{"formula": "hexagonal La2O3", "sg": "P-3m1", "xc": "r2SCAN", "remark": "doubtful", "hole effective mass mh* harmonically averaged over directions [mₑ]": 1.563}
{"formula": "WTa3N2", "sg": "#44", "xc": "r2SCAN", "theoretical bandgap [eV]": 0.00}
{"formula": "face-centered cubic cobalt", "xc": "LDA", "density of electronic states g(E) within roughly 0.2 eV on either side of the Fermi level [states/eV per atom]": 1.217, "average vF [10⁵ m/s]": 3.568, "spin polarization near the Fermi level [%]": -73.62, "largest on-site spin moment [Bohr magnetons]": 1.643, "experiment": "Co (cubic close-packed (fcc), nanocrystalline, Fm-3m): ordered moment = 1.8 μB (film, 21.6 nm, for Co, 300 K, SQUID magnetometry)"}
{"formula": "NiSi2 (nickel disilicide)", "sg": "#139", "xc": "PBE", "E_form [eV/atom]": 0.01, "experiment": "NiSi2 (Fm-3m): formation enthalpy = -0.326 eV/atom (298 K)"}
{"formula": "NbW3Se8", "sg": "#25", "xc": "rev-vdW-DF2", "E_form [eV/atom]": -0.63}
{"formula": "Ni3MgO4", "sg": "#223", "xc": "PET-OMat-S (machine-learned potential)", "G_VRH [GPa]": 34.17, "E_Hill [GPa]": 95.61, "elastic stiffness constant C11 [GPa]": 332.7, "elastic stiffness constant C12 [GPa]": 70.22, "elastic stiffness constant C44 [GPa]": 7.18}
{"formula": "HfTi5C2N2", "sg": "#5", "xc": "revTPSS", "remark": "doubtful: it includes the strain energy of another functional's geometry", "E_form [eV/atom]": -1.16}
{"formula": "CdZnF4", "sg": "Cmmm", "case": "-1% uniaxial strain along [100]", "xc": "AM05", "strain-induced change in total energy [meV per atom]": 0.385, "uniaxial normal stress (compression negative) [GPa]": -0.940}
{"formula": "MgCdZn4O6", "sg": "#10", "case": "+0.8% biaxial strain in the (001) plane", "xc": "r2SCAN", "distance from magnesium to the furthest atom in its first coordination sphere [Å]": 2.177}
{"formula": "Au2AgPd", "sg": "P-6m2", "xc": "r2SCAN", "density of electronic states g(E) within roughly 0.2 eV on either side of the Fermi level [states/eV per atom]": 0.370, "average vF [10⁵ m/s]": 8.680}
{"formula": "BaRu2P2", "sg": "#139", "case": "on the lattice of BaRu2As2", "xc": "r2SCAN", "density of electronic states g(E) within roughly 0.2 eV on either side of the Fermi level [states/eV per atom]": 0.321}
{"formula": "LaAgOS (lanthanum silver oxysulfide)", "sg": "#156", "case": "at 0.5 GPa", "xc": "HSE06", "theoretical bandgap [eV]": 1.07}
{"formula": "ZrTaCoSi2", "sg": "#119", "case": "-1% biaxial strain in the (001) plane", "xc": "PET-OMat-S (machine-learned potential)", "volume [Å³/atom]": 15.6}
{"formula": "Ga2PAs", "sg": "#115", "xc": "MACE-MPA-0 (machine-learned potential)", "volume [Å³/atom]": 22.2}
{"formula": "Mo4Se5Te3", "sg": "#6", "xc": "LDA", "theoretical bandgap [eV]": 0.70}
{"formula": "Cd2PtZn", "sg": "P4/mmm", "xc": "PBEsol", "a [Å]": 3.485, "length of lattice vector c [Å]": 5.669, "theoretical density [g cm⁻³]": 11.70, "mean nearest-neighbour distance [Å]": 2.823, "minimum distance from Pt to its nearest neighbors [Å]": 2.835, "distance from platinum to the furthest atom in its first coordination sphere [Å]": 2.837}
{"formula": "Pb4SSe3", "sg": "#6", "case": "at 6 GPa", "xc": "rev-vdW-DF2", "volume [Å³/atom]": 25.0}
{"formula": "NbMo", "sg": "#65", "case": "-1.5% biaxial strain in the (100) plane", "xc": "PBEsol", "remark": "without LO-TO splitting", "highest-frequency Γ mode without LO–TO splitting [cm-1]": 267}
{"formula": "MgGe2SnTe5", "sg": "#156", "xc": "SCAN", "density of electronic states g(E) within roughly 0.2 eV on either side of the Fermi level [states/eV per atom]": 0.577}
{"formula": "NbSe2 (niobium diselenide)", "case": "2D sheet, +2.4% biaxial strain in its plane", "xc": "PBE", "lowest zone-center optical phonon frequency (negative if imaginary) [cm-1]": 117.8}
{"formula": "VSeTe", "sg": "#164", "xc": "TPSS", "net magnetic moment μ [Bohr magnetons per atom]": 0.30}
{"formula": "TlI (thallous iodide)", "case": "2D sheet", "xc": "r2SCAN", "a [Å]": 4.963, "mean nearest-neighbour distance [Å]": 3.293, "z_max − z_min of the atomic positions [Å]": 3.475, "minimum distance from Tl to its nearest neighbors [Å]": 3.293, "distance from thallium to the furthest atom in its first coordination sphere [Å]": 3.514}
{"formula": "In2Al3P2As3", "sg": "#160", "case": "at 2 GPa", "xc": "r2SCAN", "volume [Å³/atom]": 23.4}
{"formula": "Pd3IrPt2Ge3", "sg": "#6", "case": "+1.5% biaxial strain in the (010) plane", "xc": "r2SCAN", "theoretical bandgap [eV]": 0.00}
{"formula": "ZnBi", "sg": "#61", "case": "+1.5% biaxial strain in the (001) plane", "xc": "LDA", "density of electronic states g(E) within roughly 0.4 eV on either side of the Fermi level [states/eV per atom]": 0.128, "strain-induced change in total energy [meV per atom]": 3.296, "average in-plane normal stress (+ tensile, − compressive) [GPa]": 1.287}
{"formula": "Ru9Pt", "sg": "P-6m2", "xc": "PBEsol", "lowest zone-center optical phonon frequency (negative if imaginary) [cm-1]": 51.42}
{"formula": "Mg7ZnO8", "sg": "P2/m", "case": "+2.4% shear strain between [100] and [010]", "xc": "r2SCAN", "hole effective mass mh* harmonically averaged over directions [mₑ]": 2.347, "strain-induced change in total energy [meV per atom]": 2.235, "shear stress [GPa]": 3.206}
{"formula": "Al", "sg": "Fm-3m", "case": "started as R-3m", "xc": "PBE", "density of electronic states g(E) within roughly 0.2 eV on either side of the Fermi level [states/eV per atom]": 0.412, "average vF [10⁵ m/s]": 14.34, "G_VRH [GPa]": 28.00, "E_Hill [GPa]": 75.10, "energy relative to hcp [meV per atom]": -29.73, "experiment": "shear modulus = 26.1 GPa (293 K), Young's modulus = 70 GPa (thin rod)"}
{"formula": "FeMo2", "sg": "#164", "case": "P-3m1 order with 50% unlike pairs", "xc": "PET-OMat-S (machine-learned potential)", "volume [Å³/atom]": 14.6}
{"formula": "CuBiS2", "sg": "Amm2", "xc": "PBEsol", "a [Å]": 3.568, "length of lattice vector b [Å]": 3.588, "length of lattice vector c [Å]": 12.23, "theoretical density [g cm⁻³]": 7.143, "mean nearest-neighbour distance [Å]": 2.486, "experiment": "CuBiS2 (emplectite, Pnma): density = 6.393 g/cm³ (single crystal, X-ray density, X-ray diffraction)"}
{"formula": "Zr2Ti3N5", "sg": "#139", "xc": "r2SCAN", "theoretical bandgap [eV]": 0.00}
{"formula": "cubic PbTiO3", "sg": "Pm-3m", "xc": "PBEsol", "volume [Å³/atom]": 12.1, "experiment": "PbTiO3 (P4mm): volume = 12.68 Å³/atom (298 K, diffraction)"}